First-principles data

- K2AgBi (Cmcm, orthorhombic), ε_[100] = +1.5%, uniaxial: PBE volume per atom 37.4 A^3/atom; vs measured: unstrained K2AgBi (C2221): volume = 35.01 Å³/atom (diffraction)
- L21 TiCo2Sn: r2SCAN (remark: without LO-TO splitting) ω_max(Γ) 234 1/cm
- MoN (I4/mmm): LDA formation enthalpy -0.69 eV atom⁻¹; vs measured: MoN (phase not stated): formation enthalpy = -17 kcal/mol
- LaBiGa2O6 (R3): GW (G₀W₀@PBE) calculated direct gap E_g,dir 4.496 eV
- ordered Hf0.25Zr0.5Ti0.25S2 (Pmm2, orthorhombic): PBEsol volume per atom 18.8 A^3/atom
- Al6P2As3Sb (Cm, monoclinic), ε_[001] = +1.6%, uniaxial: r2SCAN lowest optical phonon frequency at Γ (imaginary shown as negative) 81.74 1/cm
- ZrNBr, free-standing 2D crystal, isotropic in-plane strain of -2%: TPSS E_vac − E_VBM 6.20 eV
- Fe4SnGe7 (Amm2), -2% biaxial strain in the (100) plane: PBE density of states N(E) averaged over approximately E_F ± 0.4 eV 0.592 states/eV per atom, near-E_F spin polarization -33.30 %, maximum local spin moment 1.129 Bohr magnetons
- Mg3Zn3S5Se (P3m1, trigonal), ε_[11-20] = -1.5%, uniaxial: PBE calculated VBM–CBM gap 1.68 eV
- MoWO6 (P4mm): PBE0@PBE calculated VBM–CBM gap 2.37 eV
- Cr3Ge (Pm-3m, cubic): r2SCAN density of states N(E) averaged over approximately E_F ± 0.2 eV 1.060 states/eV per atom, mean Fermi velocity ⟨v_F⟩ 2.883 10⁵ m/s
- SnZn3S4 (P4/mmm, tetragonal): PET-OMat-S (machine-learned potential) volume per atom 18.8 A^3/atom
- InGa2As2Sb (P3m1, trigonal), under biaxial strain of +2% in the (10-10) plane, other dimensions fixed: LDA elastic strain energy 8.931 meV per atom, average in-plane normal stress (+ tensile, − compressive) 2.723 GPa
- W2MoReS8 (P3m1): GFN1-xTB (tight binding) (remark: doubtful: it relaxed to a cell whose proportions differ from the given one's by over 8%; without LO-TO splitting) ω_max(Γ) 442 1/cm
- Pd3TeO6 (R3, rhombohedral): PBEsol (remark: without LO-TO splitting) ω_max(Γ) 444 1/cm
- RuCuAl2 (P4/mmm), -3% biaxial strain in the (100) plane: PET-OMat-S (machine-learned potential) elastic strain energy 19.92 meV per atom, average in-plane normal stress (+ tensile, − compressive) -8.177 GPa
- Al2GeSiO7 (Cm, monoclinic), under biaxial strain of -0.5% in the (001) plane: PBE lattice constant a 6.399 Å, unit-cell parameter b 7.851 Å, length of lattice vector c 4.984 Å, D_calc 3.757 g/cm3, mean distance to the closest neighbouring atom 1.714 Å, smallest first-neighbour distance of silicon 1.596 Å
- marcasite-type RuAs2 (Pnnm): PBEsol D_calc 8.380 g/cm3, mean distance to the closest neighbouring atom 2.434 Å, lattice constant a 5.433 Å, unit-cell parameter b 6.171 Å, length of lattice vector c 2.966 Å, average As-site bond length (6 nearest neighbors) 2.633 Å; vs measured: density = 8.25 g/cm³ (anduoite (marcasite type)), a = 5.41, b = 6.17 Å (on the paper's own axes)
- Si2As2O (Cmc21, orthorhombic): HSE06@PBE calculated VBM–CBM gap 1.65 eV
- Cu (Fm-3m): PBEsol density of states N(E) averaged over approximately E_F ± 0.2 eV 0.296 states/eV per atom, mean Fermi velocity ⟨v_F⟩ 10.98 10⁵ m/s, Hill shear modulus 58.93 GPa, VRH-averaged elastic modulus E 158.1 GPa, elastic tensor component C11 206.1 GPa, elastic tensor component C12 146.0 GPa; vs measured: shear modulus = 48 GPa (polycrystal, 293 K), Young's modulus = 120 GPa (293 K, soft), C11 = 168.4 GPa (cubic, single crystal, 298 K), C12 = 124.9 GPa (0 K, adiabatic)
- LiMn5O8 (R3m, rhombohedral): PBE+U maximum local spin moment 4.550 Bohr magnetons
- CaZn3O4 (Pmm2, orthorhombic): RPBE highest Gamma-point phonon wavenumber of the calculated cell 512.1 1/cm, ΔE relative to the I-42m configuration 10.53 meV per atom
- KBiAlTaO6 (P4mm, tetragonal): WC calculated VBM–CBM gap 2.08 eV
- cubic SrF2 (Fm-3m): PBEsol calculated VBM–CBM gap 6.94 eV